Simulation summary

In the lab, unstrained MnO (Fm-3m) shows a volume of 11.02 Å³/atom (diffraction). With r²SCAN, we obtain for MnO (space group R-3m) (-2.4% biaxial strain in the (0001) plane) an average volume per atom of 10.5 Å³/atom.
Calculations on BaPbAu2As2 (space group P-3m1) (+1.6% biaxial strain in the (11-20) plane, other dimensions held) with r²SCAN yield an average DOS within approximately ±0.2 eV of the Fermi level of 0.147 states/eV per atom, a strain energy Es of 5.149 meV/atom and an average in-plane stress (tensile positive) of 2.064 GPa.
With r²SCAN, we obtain for Fe3Cu4 (space group R3) an average volume per atom of 11.8 Å³/atom.
Calculations on Sc5AgS8 (space group F-43m) (+1% biaxial strain in the (111) plane) with HSE yield a calculated smallest direct gap of 2.427 eV, a strain energy Es of 1.458 meV/atom and an average in-plane stress (tensile positive) of 1.156 GPa.
With OFR2, we obtain for Zr3AlSe (space group Cmcm) (remark: doubtful: it includes the strain energy of another functional's geometry) a ΔHf of -0.72 eV atom⁻¹.
Calculations on V2Sn3S2Se8 (space group P3m1) (on the lattice of Ta2Sn3S2Se8) with rev-vdW-DF2 yield a net spin moment of 0.15 μ_B/atom.
With rev-vdW-DF2, we obtain for TiTaCr4 (space group F-43m) (remark: doubtful: it includes the strain energy of another functional's geometry) a ΔHf of -0.13 eV atom⁻¹.
With LDA+U, we obtain for Ba2CoHgO4 (space group P2/m) a net spin moment of 0.38 μ_B/atom.
Calculations on Ni7Si (space group Fm-3m) (-1.2% uniaxial strain along [111]) with GGA-PBEsol yield a calculated Eg of 0.00 eV.
Calculations on C6Br3F3 (space group C2/c) with rev-vdW-DF2 (remark: doubtful) yield a direction-averaged hole mass mh (harmonic mean) of 3.163 m_0.
With GGA-PBEsol, we obtain for Zr2N2Te (space group P-3m1) an average DOS within approximately ±0.2 eV of the Fermi level of 0.138 states/eV per atom and a relative energy vs. the P63/mmc polymorph of 3.94 meV/atom.
With PET-MAD-S 1.6 (machine-learned potential), we obtain for LaPtAuCd2 (space group P4/nmm) (remark: without LO-TO splitting) a highest phonon wavenumber at q = 0 (without LO–TO splitting) of 181 cm⁻¹.
Calculations on InAlS2 (space group R-3m) with WC yield an average DOS within approximately ±0.2 eV of the Fermi level of 0.096 states/eV per atom.
With r²SCAN, we obtain for Ti3SiC (space group Cmcm) a lattice constant a of 3.150 Å, a b-axis lattice constant of 10.43 Å, a c of 8.227 Å, a calculated density of 4.514 g cm⁻³ and a nearest-neighbor distance averaged over all atoms of 2.217 Å.
Calculations on Nb3W4Mo (space group I4/mmm) (I4/mmm order with 50% unlike pairs) with GGA-PBEsol yield an average DOS within approximately ±0.4 eV of the Fermi level of 0.517 states/eV per atom and a configurational energy (P4/mmm ordering taken as zero) of -1.877 meV/atom.
With r²SCAN, we obtain for BaCuMnSe3 (space group P21/m) a net spin moment of 0.67 μ_B/atom.